rev-vdW-DF2 predicts that LiOH·H2O (Pma2, #28) has a cell volume per atom of 7.2 A^3/atom. Measurements on LiH3O2 (C2/m) find a volume of 7.59 Å³/atom (diffraction).
r²SCAN+rVV10 predicts that LuRhZn2 (Fm-3m) has a cell volume per atom of 15.9 A^3/atom.
r²SCAN+rVV10 gives Ge2TeCl2 (P-3m1, #164) a cell volume per atom of 25.9 A^3/atom.
r²SCAN+rVV10 gives KLaO2 (P4/nmm, #129) a cell volume per atom of 23.0 A^3/atom. In the lab, KLaO2 (R-3m) shows a volume of 18.49 Å³/atom (diffraction).
r2SCAN gives Al(SeO3)F (P3, #143) a cell volume per atom of 15.7 A^3/atom.
r²SCAN+rVV10 gives needle-like strontium hafnium selenide a cell volume per atom of 25.4 A^3/atom.
r2SCAN gives SrHgS2 (R-3m) a cell volume per atom of 34.0 A^3/atom.
r²SCAN+rVV10 predicts that Zr2PCl2 (P-3m1, #164) has a cell volume per atom of 21.4 A^3/atom.